First-principles data

Si35C37 (space group P-42m, tetragonal) was studied in HSE, where its density ρ equals 3.25 g/cm3 and its energy above the lowest-energy combination of other phases equals 44 meV atom⁻¹.

AgHg2GaS4 (space group I-42m, tetragonal) was studied in r²SCAN, where its shear elastic modulus equals 17 GPa and its tensile modulus equals 46 GPa.

Cs3BiV2O8 (space group P-3m1, trigonal) was studied in HSE, where its calculated lowest direct bandgap equals 4.77 eV and its calculated band gap with SOC equals 4.10 eV.

PbCu23GeAs7S32 (space group Cm, monoclinic) was studied in r²SCAN, where its formation energy per atom equals -0.3 eV/atom.

Within r2SCAN+rVV10, Ba2Mg2As2S (space group R-3m, rhombohedral) is found to have a calculated bandgap energy of 1.5 eV.

AgCoSbTe3 (space group P21, monoclinic) was studied in r2SCAN+rVV10, where its density ρ equals 7.87 g/cm3, its energy above the lowest-energy combination of other phases equals 82 meV atom⁻¹, its E_coh per atom equals 3.15 eV/atom and its electronic DOS g(E_F) equals 0.50 per eV per atom.

In experiments on P (Cmce), the volume is 19.03 Å³/atom (293 K, diffraction). P (space group P21/m, monoclinic) was studied in HSE, where its mean atomic volume equals 26 Å^3/atom.

The (101) facet of HfNiSi (space group Pnma, orthorhombic) (no spin) was studied in r²SCAN, where its workfunction equals 3.8 eV.

Within r²SCAN, Cu2InGaSe4 (space group Pmn21) is found to have a mean atomic volume of 23 Å^3/atom.

Within r²SCAN, ScW4N6 (space group P-31m, trigonal) is found to have a mean atomic volume of 11 Å^3/atom.

Within r²SCAN, Fe3Co2Al3 (space group R3m) is found to have a mean atomic volume of 12 Å^3/atom.

Within r²SCAN, the (100) facet of Tb3Pd3Ga8 (space group Imm2, orthorhombic) is found to have a surface energy γ of 1.1 J m-2.

Within r²SCAN, Pt2Zn (space group Pmma, orthorhombic) is found to have a density ρ of 17.27 g/cm3, an energy above the lowest-energy combination of other phases of 34 meV atom⁻¹, an E_coh per atom of 4.70 eV/atom and an electronic DOS g(E_F) of 0.54 per eV per atom.

Ti6Mo2N9 (space group Immm, orthorhombic) was studied in r²SCAN, where its calculated bandgap energy equals 0.0 eV.

Within r2SCAN+rVV10, RbAgF4 (space group I4/mcm, tetragonal) is found to have a formation energy per atom of -1.9 eV/atom.

K2TiGeO5 (space group P4/nmm, tetragonal) was studied in r²SCAN, where its mean atomic volume equals 15 Å^3/atom.

Within the study of a defect (r2SCAN+rVV10, along one configuration coordinate), a nitrogen atom occupying an oxygen lattice site (N_O) in SiOSe3 (space group P31, trigonal) is found to have a room-temperature linewidth of the acceptor emission band of 0.34 eV and a HR factor of the defect of 9.9.

WMo2S14 (space group P312, trigonal) was studied in HSE06+D3, where its magnetic moment per atom equals 0.0 μ_B/atom.

AsPSe3 (space group P21/c, monoclinic) was studied in r2SCAN+D4, where its mean atomic volume equals 26 Å^3/atom.

Within r²SCAN, the (101) surface of beta-cristobalite-type GeO2 (space group I-42d) is found to have a surface energy γ of 0.7 J m-2.

Sc3MgSb3Te (space group P4/mmm, tetragonal) was studied in r²SCAN, where its density ρ equals 5.26 g/cm3, its energy above the lowest-energy combination of other phases equals 48 meV atom⁻¹, its E_coh per atom equals 4.01 eV/atom and its electronic DOS g(E_F) equals 0.10 per eV per atom.

In the lab, Ni2MnGa (Fm-3m) shows a formation enthalpy of -119.2 kJ/mol (298 K, direct reaction calorimetry). Within r²SCAN, Ni2MnGa (space group Fm-3m) is found to have a formation energy per atom of -0.4 eV/atom.

Y2BeB2O7 (space group P-421m) was studied in r²SCAN, where its calculated bandgap energy equals 5.8 eV.

Within HSE, V2SiO4 (space group Pmma, orthorhombic) is found to have a calculated bandgap energy of 2.7 eV.

ErPt4In (space group F-43m) was studied in r²SCAN, where its shear elastic modulus equals 60 GPa and its tensile modulus equals 163 GPa.

Ba26HfCO26 (space group Fm-3m, cubic) was studied in r2SCAN0, where its magnetic moment per atom equals 0.0 μ_B/atom.

Within HSE, NaLiCuPO4 (space group P32, trigonal) is found to have a magnetic moment per atom of 0.0 μ_B/atom.

Co3GeSi5 (space group P3m1, trigonal) was studied in r²SCAN, where its calculated bandgap energy equals 0.0 eV.

Within r²SCAN, L10 FePd (space group P4/mmm) is found to have a mean atomic volume of 14 Å^3/atom.

Within r²SCAN, AlZr3GeSiSe3 (space group Pmn21, orthorhombic) is found to have a compression modulus of 112 GPa.

Na7AsS2 (space group I4/mmm, tetragonal) was studied in HSE06+D3, where its calculated bandgap energy equals 1.3 eV.

Pr10Ge6O27 (space group P1) was studied in r²SCAN, where its density ρ equals 6.30 g/cm3 and its energy above the lowest-energy combination of other phases equals -7 meV atom⁻¹.